{"formula": "Sc2In2S", "sg": "R-3m", "xc": "r2SCAN, for the best-conducting or the mean polarisation", "lowest plasmon energy ħω_p (highest-conductivity or averaged polarization) [eV]": 12.51}
{"formula": "monoclinic BaBi2O4", "sg": "C2/m", "case": "wavelength: 280, thickness: 1000, diameter: 30, bias: 2, gap: HSE06, bands: semilocal", "xc": "HSE06, with r2SCAN's spin-orbit correction", "calculated photodiode band gap [eV]": 3.51}
{"formula": "orthorhombic NaAgAs", "sg": "Imm2", "xc": "DFT-r2SCAN", "ρ_calc [g/cm^3]": 5.61, "decomposition energy (negative if stable) [meV atom⁻¹]": 43, "atomisation energy per atom [eV per atom]": 2.57, "N(E_F) [per eV per atom]": 0.18}
{"formula": "monoclinic SrV3O8", "sg": "C2/c", "case": "temperature: 300", "xc": "Boltzmann equation in r2SCAN+U", "remark": "without scattering by spins", "κ_l,avg (300 K, phonon BTE, r2SCAN+U) [W/(m·K)]": 2.35, "smallest principal value of the r2SCAN+U lattice thermal conductivity tensor at 300 K [W/(m·K)]": 1.89, "ratio of the largest to the smallest principal lattice thermal conductivity at 300 K in r2SCAN with a Hubbard U correction": 1.64}
{"formula": "SiSe", "sg": "P21/c", "xc": "DFT-r2SCAN", "total magnetic moment per atom [Bohr magnetons per atom]": 0.00}
{"formula": "rhombohedral KIO3", "sg": "R3c", "measured": "KIO3 (P1): optical gap = 4.02 eV (single crystal, 298 K, optical absorption edge)", "xc": "DD-r2SCANH with spin-orbit coupling", "calculated VBM–CBM gap [eV]": 5.24}
{"formula": "orthorhombic CaMoO3", "sg": "Pnma", "measured": "volume = 11.84 Å³/atom (diffraction)", "xc": "r2SCAN+U", "cell volume per atom [Å3/atom]": 12.0}
{"formula": "tetragonal TaO(PO4)", "sg": "P4/n", "xc": "r2SCAN, of the electrons alone, at long wavelengths", "birefringence δ": 0.053, "refractive index n": 1.928}
{"formula": "In2Ti5N3", "sg": "R-3m", "xc": "linear response in r2SCAN", "electron-phonon mass enhancement parameter λ": 0.53}
{"formula": "tetragonal Zr4N5", "sg": "I4/m", "xc": "DFT-r2SCAN", "cell volume per atom [Å3/atom]": 13.1}
{"formula": "cubic ordered InSb0.25As0.75", "sg": "P-43m", "xc": "r2SCAN with spin-orbit coupling", "r2SCAN+SOC band gap [eV]": 0.00}
{"formula": "CaHf4N6", "sg": "Cmcm", "case": "temperature: 300, grain: 20", "xc": "Boltzmann equation in PBEsol", "average lattice thermal conductivity at 300 K from the Boltzmann transport equation (PBEsol) [W/(m·K)]": 13.21, "PBEsol Boltzmann-transport lattice thermal conductivity κ_l along the lowest-κ direction at 300 K [W/(m·K)]": 6.64, "ratio of highest to lowest directional lattice thermal conductivity at 300 K from the Boltzmann transport equation with PBEsol": 3.44, "average phonon linewidth-to-frequency ratio at 300 K from the Boltzmann transport equation with PBEsol [%]": 1.20, "interband tunnelling share of κ_lat at 300 K (Boltzmann equation, PBEsol functional) [%]": 2.70, "directionally averaged κ_L at 300 K for 20 nm grains from the PBEsol phonon BTE [W/(m·K)]": 5.17}
{"formula": "O3-NaScO2", "sg": "R-3m", "case": "temperature: 300, bands: hse06, carriers: electrons, doping: 19", "xc": "AMSET (r2SCAN's bands fitted to HSE06's, without spin-orbit coupling)", "n-type carrier mobility at 300 K computed with AMSET [cm² V⁻¹ s⁻¹]": 30, "AMSET-calculated n-type mobility at 300 K along the axis with the second-highest mobility [cm² V⁻¹ s⁻¹]": 34, "Fröhlich scattering fraction for electrons in the impurity-free crystal at 300 K [%]": 98, "electron POP scattering rate at 300 K (undoped crystal) [per ps]": 52.4, "electron mobility at n = 10¹⁹ cm⁻³ and 300 K (AMSET) [cm² V⁻¹ s⁻¹]": 28, "n-type electrical conductivity from AMSET at a carrier density of 10¹⁹ cm⁻³ and T = 300 K [S/cm]": 45}
{"formula": "orthorhombic SrSn2O3", "sg": "Pnma", "xc": "phonons at Γ and the response to a field (r2SCAN)", "ε_static as supplied to AMSET": 15.7, "effective energy of the polar optical phonons [meV]": 49}
{"formula": "Co20Al3B6", "sg": "Fm-3m", "case": "double counting: fixed, bands: r2scan, kelvin: 1200", "xc": "r2SCAN+DMFT at 1200 K with a fixed double counting, paramagnetic, with an assumed rate for phonons", "paramagnetic ρ_DMFT(1200 K) [μΩ·cm]": 112}
{"formula": "AgHgTeCl", "sg": "Pbam", "xc": "r2SCAN+rVV10", "E_f [eV per atom]": -0.42}
{"formula": "triclinic GaRh2V3O12", "sg": "P-1", "xc": "r2SCAN+U", "modulus of rigidity [GPa]": 44, "Young modulus [GPa]": 116}
{"formula": "monoclinic KV3O7", "sg": "C2/m", "xc": "DFT-r2SCAN", "ρ_calc [g/cm^3]": 3.56, "decomposition energy (negative if stable) [meV atom⁻¹]": 1, "atomisation energy per atom [eV per atom]": 5.75}
{"formula": "orthorhombic TaRhGa", "sg": "Pnma", "xc": "DFT-r2SCAN", "cell volume per atom [Å3/atom]": 15.8}
{"formula": "TaNi2Rh", "sg": "I4/mmm", "xc": "DFT-r2SCAN", "photon-energy span of the hyperbolic band [eV]": 0.00, "C* value in CIELAB colour space": 2, "lightness L*": 80, "CIE a*": -2, "CIE b*": -2, "minimum principal-axis plasma energy ħω_p,min [eV]": 3.22}
{"formula": "rhombohedral CaZn(CO3)2", "sg": "R-3", "xc": "rev-vdW-DF2", "total magnetic moment per atom [Bohr magnetons per atom]": 0.00}
{"formula": "Y3ScS6", "sg": "R-3", "xc": "r2SCAN+rVV10", "ρ_calc [g/cm^3]": 3.44, "decomposition energy (negative if stable) [meV atom⁻¹]": 32, "atomisation energy per atom [eV per atom]": 5.92}
{"formula": "tetragonal Sr2BeSi2O7", "sg": "P-421m", "xc": "a fit to the RPA's screening (on r2SCAN's bands)", "inverse screening length μ [Å⁻¹]": 1.43}
{"formula": "hexagonal Ca(SH)I", "sg": "P63mc", "xc": "r2SCAN+rVV10", "calculated minimum direct energy gap [eV]": 4.37}
{"formula": "La4Sb2Te", "sg": "I4/mmm", "xc": "revTPSS", "cell volume per atom [Å3/atom]": 33.4}
{"formula": "KNa2AuO2", "sg": "Pnnm", "xc": "DFT-HSE06", "calculated VBM–CBM gap [eV]": 3.57}
{"formula": "hexagonal Lu3PtAl3Ge2", "sg": "P-62m", "xc": "r2SCAN+rVV10", "cell volume per atom [Å3/atom]": 18.5}
{"formula": "tetragonal CuHg2AlS4", "sg": "I-4", "case": "temperature: 300, mass of: Hg, mass: 65.4", "xc": "Boltzmann equation in r2SCAN, with Hg's mass set to 65.4", "r2SCAN Boltzmann-transport lattice thermal conductivity κ_lat at 300 K, averaged over x, y and z, with the mass of one element artificially changed [W/(m·K)]": 1.64, "lattice thermal conductivity along the most conductive direction at 300 K (BTE, r2SCAN, atomic mass of one element changed) [W/(m·K)]": 1.74, "lattice thermal conductivity along the least conductive direction at 300 K (BTE, r2SCAN, one element's atomic mass modified) [W/(m·K)]": 1.59, "κ_L,max/κ_L,min at 300 K (r²SCAN, BTE, mass of one element modified)": 1.09, "direction-averaged κ_L at 300 K without isotope scattering (r2SCAN phonon BTE, modified atomic mass for one element) [W/(m·K)]": 1.64, "mean relative phonon linewidth at 300 K (BTE, r2SCAN, one element's mass changed) [%]": 5.17}
{"formula": "rhombohedral PbNiF6", "sg": "R-3", "xc": "r2SCAN+U", "total magnetic moment per atom [Bohr magnetons per atom]": 0.00}
{"formula": "Ta2Ge", "sg": "Pnma", "xc": "DFT-r2SCAN", "E_f [eV per atom]": -0.38}
{"formula": "ZrAl3-type MnPd3(114) surface", "xc": "DFT-r2SCAN", "specific surface energy [J m⁻²]": 1.51}
{"formula": "Hf2ZnN", "sg": "Cmcm", "xc": "Eliashberg theory (on r2SCAN's linear response, with PBEsol's spin-orbit correction)", "ξ_clean (r²SCAN, incl. spin-orbit coupling correction, if any) [nm]": 140, "λ_ep⟨(ħω)²⟩ in r²SCAN, including any correction for spin–orbit coupling [meV²]": 442, "ω_log [meV]": 14.5}